First-principles data

Ti2WCu6 (P6/mmm) | LAK | theoretical band gap: 0.00 eV
Mo3Te4 (R-3), -2% uniaxial strain along [0001] | hybrid DFT (HSE06) | mean atomic volume: 25.6 Å3/atom [expt.: unstrained Mo3Te4 (R-3): volume = 24.94 Å³/atom (293 K, diffraction)]
Al$_{4}$B$_{2}$N$_{2}$As$_{3}$P (P1), at 5 gigapascals | hybrid DFT (HSE06) | theoretical smallest direct gap: 0.852 eV | median optical transition energy: 6.161 eV
Pb$_{3}$Zn$_{2}$S$_{4}$Se (R3m), in the unit cell of Pb$_{3}$Cd$_{2}$S$_{4}$Se | DFT-PBEsol | m$_{e}$*: 0.23 m0
Sc$_{3}$InAlN$_{5}$ (R3m), at 6 gigapascals | MS2 | hole conductivity effective mass (directional harmonic mean): 0.613 m0
Y$_{4}$CNS$_{2}$ (P2/m), +0.8% (001) biaxial strain | HSE03 | DOS near E$_{F}$ (about ±0.2 eV): 0.201 states/eV per atom | energy difference ΔE with respect to the unstrained lattice: 1.761 meV/atom | direction-averaged in-plane stress σ$_{ip}$ (positive for tension): 1.973 GPa
Be$_{3}$HgS$_{4}$ (P$\bar{4}$3m) | DFT (r2SCAN) | bulk modulus K: 86 GPa
ThCuSbO (P4/nmm) | hybrid DFT (HSE06) | theoretical band gap: 0.00 eV